Sc4GeTe4 (C2/m) by r2SCAN+rVV10 => volume 27 Å³/atom
alpha-ZnAl2S4 by HSE06 => volume 18 Å³/atom; vs observed: volume 17.88 Å³/atom (diffraction)
LaZrO3 (Pnma) by r2SCAN => volume 14 Å³/atom
Ge1 O6 Pa2 (#9) by r2SCAN+rVV10 => volume 15 Å³/atom
As2 Be1 Cs2 Mg1 (#72) by optB86b-vdW => volume 27 Å³/atom
ordered BaZr0.5Ti0.5S3 (#7) by r2SCAN => volume 24 Å³/atom
Cu2 S2 Se1 Sn1 (#36) by r2SCAN+rVV10 => volume 21 Å³/atom
Li2(NH3)2Te (P-3m1) by vdW-DF3-opt2 => volume 14 Å³/atom
Hf1 Nd1 O6 Sb1 (#149) by HSE06 => volume 14 Å³/atom
Ca2 Ge1 N2 (#135) by r2SCAN => volume 16 Å³/atom
Mn4Pt12B (Im-3m) by r2SCAN => volume 15 Å³/atom
Al2 Au1 C1 Ta3 (#227) by r2SCAN => volume 15 Å³/atom
Ge2 Nb1 (#62) by LDA => volume 16 Å³/atom
Ru7Cu (P-3m1) by r2SCAN => volume 13 Å³/atom
BaPt5 (P6/mmm) by r2SCAN => volume 19 Å³/atom
Hf3 N4 Sc1 (#221) by LDA => volume 11 Å³/atom
As1 Nb1 Ru1 (#216) by HSEsol => volume 17 Å³/atom
Ba1 Ir1 O3 (#15) by r2SCAN => volume 14 Å³/atom; vs observed: Ba1 Ir1 O3 (Pm-3m): volume 13.79 Å³/atom (diffraction)
KTi9SnSb10 (P6/mmm) by r2SCAN+rVV10 => volume 24 Å³/atom
Li2 O4 Sr1 (#12) by HSE06 => volume 11 Å³/atom
Br1 I12 Li1 Ni6 (#148) by r2SCAN+rVV10 => volume 28 Å³/atom
Co1 Th1 (#194) by r2SCAN+rVV10 => volume 21 Å³/atom; vs observed: Co1 Th1 (Cmcm): volume 21.16 Å³/atom (diffraction)
Ca2MgPd13Si2 (P4mm) by r2SCAN => volume 16 Å³/atom
Be1 Se2 Zn1 (#31) by r2SCAN+rVV10 => volume 20 Å³/atom
Ge1 Ir2 Ni3 Sb1 Zn4 (#65) by r2SCAN => volume 15 Å³/atom
C1 Hf3 O4 (#62) by r2SCAN => volume 11 Å³/atom
ordered ZnTe0.8Se0.2 (#4) by r2SCAN => volume 27 Å³/atom
Ge1 O18 Ta2 Zr6 (#4) by r2SCAN => volume 13 Å³/atom
Mo2 O9 Rb6 (#225) by r2SCAN => volume 23 Å³/atom
Li4 Mg1 S5 Zn2 (#115) by r2SCAN => volume 18 Å³/atom
Ti4PtAuC3 (P21/m) by r2SCAN => volume 12 Å³/atom
Bi2 Cs1 K2 O12 Ta3 (#12) by r2SCAN => volume 19 Å³/atom